At the HSEsol level, Sn$_8$Zn$_7$CuAs$_{16}$ (No. 82) shows a volume per atom of 24.5 A^3/atom. At the DFT (r2SCAN) level, Ru2Ir2PtB5 (Imm2) shows a shear modulus G of 120 GPa and a Young's modulus E of 314 GPa. According to band alignment (HSE06, as a correction to r2SCAN+rVV10), the (021) surface of V$_2$SrO$_5$ (No. 59) (remark: about 1.3 eV more on a face of like energy) has a conduction-band discontinuity with respect to GaAs (HSE06 hybrid functional, lowest-energy surface) of 0.48 eV. According to r2SCAN (on a learned potential's structures, which DFT didn't relax again where its forces were small, with any size correction from that potential's own relaxations), V$_4$SrRaN$_8$ (No. 162) has a migration energy E$_m$ of Cu_i along the easiest route of 0.608 eV. According to DFT (r2SCAN), Ti16CoSi31 (C2) (remark: the magnetic order is undecided) has a site magnetic moment (max.) of 1.74 μB, a magnetisation μ$_{0M}$ of 0.03 T, a magnitude of the spin polarization at the Fermi level of 2 % and an energy of the lowest non-ferromagnetic order relative to the ferromagnetic state of 1 meV per magnetic atom. According to r2SCAN+rVV10, the (110) surface of Hf$_3$GaN$_4$ (No. 221) has a surface energy per unit area of 1.09 J/m². At the DFT (r2SCAN) level, a Zn interstitial in trinickel boride (No. 62) (remark: with one B atom pushed out of its site, with the framework broken) shows an interstitial zinc binding energy of -2.31 eV. According to DFT (r2SCAN), the (101) surface of Ga$_7$Mn$_9$ (No. 99) has a surface energy per unit area of 1.20 J/m². At the r2SCAN+rVV10 level, the (102) surface of CuZn2GaS4 (I-42m) shows a surface energy per unit area of 0.74 J/m². At the DFT (r2SCAN) level, GaNdTe$_2$ (No. 166) shows a density ρ of 5.88 g/cm3 and an E$_{compound}$ − E$_{competing}$ phases of 111 meV atom⁻¹. According to DFT (r2SCAN), SrCO (No. 107) has a calculated bandgap of 0.47 eV. According to HSEsol, Sn$_3$Ti$_{16}$FeO$_{40}$ (No. 1) (remark: the magnetic order is undecided) has a site magnetic moment (max.) of 3.25 μB and a magnetisation μ$_{0M}$ of 0.08 T. At the DFT (r2SCAN) level, the (211) surface of Mg$_{16}$S$_{15}$Br (No. 217) shows a surface energy per unit area of 0.67 J/m². At the the study of doping limits (r2SCAN+rVV10, against HSE06's band edges) level, SnPb$_3$Te$_4$ (No. 123) shows an n-type doping limit (E$_{CBM}$ − E$_F$) of 0.31 eV and a p-type doping limit above the VBM of -0.56 eV. At the derived from HSE06, and from the study of doping limits (r2SCAN, against HSE06's band edges) level, TiNa$_2$OS$_2$ (No. 14) shows an energy difference between the n-type and p-type doping limits of 2.77 eV. At the DFT (r2SCAN) level, Cu3Mo2O9 (P-1) (remark: the crystal is unstable) shows an energy cost of O$_2$ loss of 3.02 eV per molecule. According to RPBE, the (100) surface of SnHgAg$_2$Se$_2$S$_2$ (No. 5) (remark: relaxed again to a volume 11% larger than its try's) has a H adsorption energy (RPBE) of 0.54 eV. According to Boltzmann equation in PET-MAD, on a structure that the potential relaxed and DFT didn't, CdInSbTe (R3m) (temperature: 300) has a directionally averaged lattice contribution to the thermal conductivity at 300 K (MLFF + BTE) of 5.93 W/m-K, a lattice thermal conductivity along the most conductive direction at 300 K from the Boltzmann transport equation with a machine-learned potential of 6.05 W/m-K, a lowest directional lattice thermal conductivity at 300 K from the Boltzmann transport equation with a machine-learning interatomic potential of 5.67 W/m-K, a MLIP-based Boltzmann-transport lattice thermal conductivity anisotropy (highest/lowest direction) at 300 K of 1.07, a mean phonon thermal conductivity κ$_{ph}$ at 300 K for isotopically pure material (Boltzmann transport, machine-learned force field) of 5.99 W/m-K and a mean ratio of phonon linewidth to phonon frequency at 300 K from the Boltzmann equation with MLIP force constants of 1.55 %. At the DD-RSH-CAM with spin-orbit coupling level, strontium thiogallate (No. 66) shows a calculated DD-RSH-CAM E$_g$(min. direct) − E$_g$(fundamental) of 0.10 eV. According to DFT (r2SCAN), the (101) surface of Ag2HgGeTe4 (I-4) has a surface energy per unit area of 0.23 J/m². According to DFT (r2SCAN), Cd$_2$SiTe$_4$ (No. 121) has a density ρ of 5.19 g/cm3, an E$_{compound}$ − E$_{competing}$ phases of 14 meV atom⁻¹ and an E$_{coh}$ of 2.63 eV per atom. At the HSE06 with spin-orbit coupling level, In$_2$Ba$_3$O$_6$ (No. 139) shows a calculated bandgap of 2.10 eV. As measured, it has a band gap of 2.8 eV (tetragonal, powder). At the r2SCAN+rVV10 level, TlSbP$_2$O$_8$ (No. 147) shows a net magnetic moment μ of 0.00 μB per atom. At the r2SCAN+rVV10 level, SnHf$_2$Sc (No. 63) shows a Wulff-averaged surface energy of 1.71 J/m², an equilibrium morphology flatness of 1.13, a crystal elongation from the Wulff construction of 1.04, a sphericity Ψ of the equilibrium particle shape of 0.94 and a nanoparticle formation energy (size 5 nm) of -0.036 eV per atom.